Computed values

Task: estimate the DFT-HSE06 result for LaSbSiO₆ (P6₃22, no. 182).
Answer: calculated VBM–CBM gap 5.83 eV

Task: estimate the DFT-HSE06 result for NaAg5Si3O9 (P21/c).
Answer: calculated VBM–CBM gap 2.59 eV

Task: estimate the DFT-HSE06 result for CeBaSb₂ (R-3m, no. 166).
Answer: calculated VBM–CBM gap 0.63 eV

Task: estimate the DFT-HSE06 result for CdCu₂SiS₄ (P-42m, no. 111).
Answer: calculated VBM–CBM gap 2.01 eV
In the lab, CdCu2SiS4 (wurtz-stannite, Pmn21) shows a band gap of 2.45 eV (300 K, indirect).

Q: What does DFT-r2SCAN give for Ta₃Zr₂C₄O (R-3m, no. 166)?
A: The calculated VBM–CBM gap is 0.00 eV.

Q: What does DFT-HSE06 give for Ca₅Ge₂N₆ (C2/m, no. 12)?
A: The calculated VBM–CBM gap is 3.25 eV.

Q: What does an optimally tuned hybrid with spin-orbit coupling give for AlZnHgCuTe₄ (I-4, no. 82)?
A: The calculated VBM–CBM gap is 1.52 eV.

Q: What does r²SCAN+rVV10 give for Bi₄Sr₁₁Sb₆ (I4/mmm, no. 139)?
A: The calculated VBM–CBM gap is 0.00 eV.

Q: What does PBE0 give for ZrHfO₄ (Pmma, no. 51)?
A: The calculated VBM–CBM gap is 6.45 eV.

Q: What does r²SCAN+rVV10 give for Bi₂OF₄ (P-1, no. 2)?
A: The calculated VBM–CBM gap is 4.74 eV.

Q: What does DFT-r2SCAN give for Cu2Sb-type FeMnAs?
A: The calculated VBM–CBM gap is 0.00 eV.

Task: estimate the HSE06+D3 result for Cu₂BaO₄ (I4₁/a, no. 88).
Answer: calculated VBM–CBM gap 2.31 eV

Q: What does DFT-HSE06 give for In₄Na₁₆GeTe₁₂ (I23, no. 197)?
A: The calculated VBM–CBM gap is 1.88 eV.

Q: What does DFT-HSE06 give for 15R-ZnS?
A: The calculated VBM–CBM gap is 3.34 eV.
When ZnS (β, F-43m) is measured, the band gap is 3.6 eV (0 K).

Task: estimate the DFT-HSE06 result for CuAlGeSiAs4 (I-4).
Answer: calculated VBM–CBM gap 0.32 eV

Q: What does DFT-HSE06 give for 2H-WSeS (P6₃mc, no. 186)?
A: The calculated VBM–CBM gap is 1.46 eV.
In the lab, WSeS (P3m1) shows an optical gap of 1.84 eV (film, 1 layer, photoluminescence band centre).

Q: What does G0W0 with spin-orbit coupling give for Sr2AlSiBO7 (P21)?
A: The calculated VBM–CBM gap is 7.40 eV.

Task: estimate the DFT-HSE06 result for Zn₈BeAs₆ (Cmm2, no. 35).
Answer: calculated VBM–CBM gap 0.60 eV

Task: estimate the GW (G0W0 from r²SCAN) result for zinc-blende GaN (start: r²SCAN).
Answer: calculated VBM–CBM gap 3.29 eV
In the lab, it shows a band gap of 3.27 eV (sphalerite).

Task: estimate the DFT-HSE06 result for RuFePb₂O₆ (I4mm, no. 107).
Answer: calculated VBM–CBM gap 1.60 eV

Task: estimate the DFT-HSE06 result for ThK₂S₃ (C2/m, no. 12).
Answer: calculated VBM–CBM gap 3.96 eV

Q: What does DFT-HSE06 give for CrPbO₄ (I4₁/a, no. 88)?
A: The calculated VBM–CBM gap is 2.69 eV.
Measurements on CrPbO4 (P21/c) find a band gap of 2.3 eV.

Task: estimate the r²SCANh result for Bi₂Pb₃Te₆ (C2/m, no. 12).
Answer: calculated VBM–CBM gap 1.11 eV

Task: estimate the DFT-r2SCAN result for Fe₂SrOS₂ (Pmmn, no. 59).
Answer: calculated VBM–CBM gap 0.51 eV

Q: What does DFT-HSE06 give for PdS₂ (P2₁/c, no. 14)?
A: The calculated VBM–CBM gap is 1.10 eV.
Measurements on PdS2 (Pbca) find a band gap of 0.7 eV.

Q: What does DFT-r2SCAN give for Nb₂Zr₂Ba₃KO₁₂ (P-4m2, no. 115)?
A: The calculated VBM–CBM gap is 0.00 eV.

Q: What does DFT-r2SCAN give for Ga₂ZnCo (P4₂/mnm, no. 136)?
A: The calculated VBM–CBM gap is 0.00 eV.

Task: estimate the DFT-r2SCAN result for SrGe₂As₂ (R-3m, no. 166).
Answer: calculated VBM–CBM gap 0.00 eV

Task: estimate the DFT-HSE06 result for W₂BiTlO₈ (C2/c, no. 15).
Answer: calculated VBM–CBM gap 3.69 eV

Q: What does HSE06 with spin-orbit coupling give for GeSe (Cmc21)?
A: The calculated VBM–CBM gap is 1.33 eV.
When GeSe (orthorhombic, Pnma) is measured, the band gap is 1.16 eV.

Q: What does DFT-HSE06 give for AlIn₂Ag₃O₆ (C2/m, no. 12)?
A: The calculated VBM–CBM gap is 2.03 eV.

Task: estimate the DFT-HSE06 result for Hf₆CCl₁₂ (R-3, no. 148).
Answer: calculated VBM–CBM gap 1.09 eV